NbSrO₃ in Pnma, (1 0 0) surface plane / r2SCAN+rVV10 / surface formation energy 1.6 J m-2
Ba2PtSb2 in C2/m, (001) surface / r2SCAN+rVV10 / surface formation energy 0.5 J m-2
HfGeSe in P4/nmm / r2SCAN+rVV10 / modulus of rigidity (G) 81 GPa / elastic modulus 199 GPa
Ca2Al7 in R-3m, (01-12) surface / r2SCAN / surface formation energy 0.9 J m-2
orthorhombic perovskite LuNdO₃ / HSE06 / average volume per atom 14 Å³/atom
AsTe₃ in R-3m / r2SCAN / ΔH_f 0.1 eV/atom
zinc indium selenide (ZnIn₂Se₄) in I-4 / HISS / band gap calculated with HISS 2.29 eV / computed difference between the lowest direct and fundamental band gaps (E_dir − E_g) in HISS 0.00 eV; vs lab value: band gap 1.82 eV
HfTa2N in P4/nmm, interstitial Br / r2SCAN (remark: with one N atom pushed out of its site) / excess volume of the cell with one added Br atom over the pristine cell 19.5 Å^3
Sn₂Hg₃Ag₄Se₉ in P1 / r2SCAN+rVV10 / average volume per atom 27 Å³/atom
InPd₂Sr₂ in C2/c, neutral Sr vacancy (V_{Sr}) / r2SCAN / change in total cell magnetization due to one vacancy 0.00 Bohr magnetons
perovskite CdVO3 in Pnma / r2SCAN+U / total magnetic moment per atom 0.0 Bohr magnetons per atom
V4C3 in Cmmm / revTPSS / total magnetic moment per atom 0.0 Bohr magnetons per atom